First-principles data

GGA-PBEsol gives rhombohedral In1 N2 Sc1 (space group R3̄m) ((0001) biaxial strain, ε = -2.4%) an a-axis lattice constant of 3.174 angstrom, a unit-cell parameter c of 15.79 angstrom, a mass density of 6.794 g/cc, a mean nearest-neighbour (NN) spacing of 2.237 angstrom, a distance from nitrogen to the closest atom in its first coordination shell of 2.218 angstrom and a longest N–X distance (X = first-shell neighbor) of 2.295 angstrom. PBE+U predicts that Sr4MoVO8 (space group Cmmm) has an a-axis lattice constant of 5.596 angstrom, a length of lattice vector b of 12.78 angstrom and a unit-cell parameter c of 5.587 angstrom. PBE+U predicts that orthorhombic Co1 F6 Hf1 (space group Cmme) has an a-axis lattice constant of 7.552 angstrom, a length of lattice vector b of 10.15 angstrom and a unit-cell parameter c of 4.935 angstrom. GGA-PBEsol gives tetragonal TiH₂ an a-axis lattice constant of 3.176 angstrom, a unit-cell parameter c of 4.139 angstrom, a mass density of 3.967 g/cc and a mean nearest-neighbour (NN) spacing of 1.895 angstrom. In the lab, TiH2 (I4/mmm) shows a = 4.44 Å (ε, face-centred tetragonal, face-centred tetragonal cell, cathodically formed hydride layer) and a density of 3.779 g/cm³ (tetragonal, 79 K). GGA-PBEsol predicts that tetragonal Ca1 In4 La3 (space group I4mm) has an a-axis lattice constant of 7.173 angstrom, a unit-cell parameter c of 8.921 angstrom, a mass density of 6.628 g/cc and a mean nearest-neighbour (NN) spacing of 3.216 angstrom. GGA-PBE gives rhombohedral Hf3 N5 Ti2 (space group R3̄m) (+1% [0001] uniaxial strain) an a-axis lattice constant of 3.132 angstrom, a unit-cell parameter c of 38.59 angstrom, a mass density of 10.65 g/cc, a mean nearest-neighbour (NN) spacing of 2.209 angstrom, a distance from titanium to the closest atom in its first coordination shell of 2.154 angstrom and a longest Ti–X distance (X = first-shell neighbor) of 2.206 angstrom. GGA-PBE gives 2H-YCuO₂ (12 GPa) an a-axis lattice constant of 3.421 angstrom, a unit-cell parameter c of 11.30 angstrom, a mass density of 5.351 g/cc, a mean nearest-neighbour (NN) spacing of 1.903 angstrom, a distance from oxygen to the closest atom in its first coordination shell of 1.795 angstrom and a longest O–X distance (X = first-shell neighbor) of 1.795 angstrom. When YCuO2 (P63/mmc) at ambient pressure is measured, a = 3.522, c = 11.42 Å (powder). GGA-PBEsol predicts that trigonal C1 Ge1 Sn1 Ta1 (space group P3m1) (12 GPa) has an a-axis lattice constant of 3.161 angstrom, a unit-cell parameter c of 15.44 angstrom, a mass density of 9.552 g/cc, a mean nearest-neighbour (NN) spacing of 2.249 angstrom, a distance from carbon to the closest atom in its first coordination shell of 1.996 angstrom and a longest C–X distance (X = first-shell neighbor) of 2.149 angstrom. GGA-PBE predicts that orthorhombic Mo1 W1 (space group Cmmm) ((010) biaxial strain, ε = -1.5%) has an a-axis lattice constant of 3.119 angstrom, a length of lattice vector b of 4.549 angstrom, a unit-cell parameter c of 4.419 angstrom, a mass density of 14.82 g/cc, a mean nearest-neighbour (NN) spacing of 2.705 angstrom and a distance from tungsten to the closest atom in its first coordination shell of 2.705 angstrom. GGA-PBE predicts that monoclinic Al4 F3 N3 (space group C2) ((001) biaxial strain, ε = +1%) has an a-axis lattice constant of 9.572 angstrom, a length of lattice vector b of 4.683 angstrom, a unit-cell parameter c of 5.265 angstrom, a mass density of 3.393 g/cc, a mean nearest-neighbour (NN) spacing of 1.889 angstrom and a distance from aluminum to the closest atom in its first coordination shell of 1.861 angstrom. GGA-PBEsol predicts that Ruddlesden-Popper Sr₂MnO₄ has an a-axis lattice constant of 3.756 angstrom, a unit-cell parameter c of 12.45 angstrom, a mass density of 5.563 g/cc and a mean nearest-neighbour (NN) spacing of 2.070 angstrom. Experiment gives it a = 3.79, c = 12.43 Å (K2MgF4 type). GGA-PBEsol gives orthorhombic Pd1 Pt1 Si2 (space group Pmn2₁) (-1.2% [100] uniaxial strain) an a-axis lattice constant of 3.492 angstrom, a length of lattice vector b of 5.575 angstrom, a unit-cell parameter c of 6.022 angstrom, a mass density of 10.13 g/cc, a mean nearest-neighbour (NN) spacing of 2.427 angstrom and a distance from palladium to the closest atom in its first coordination shell of 2.418 angstrom.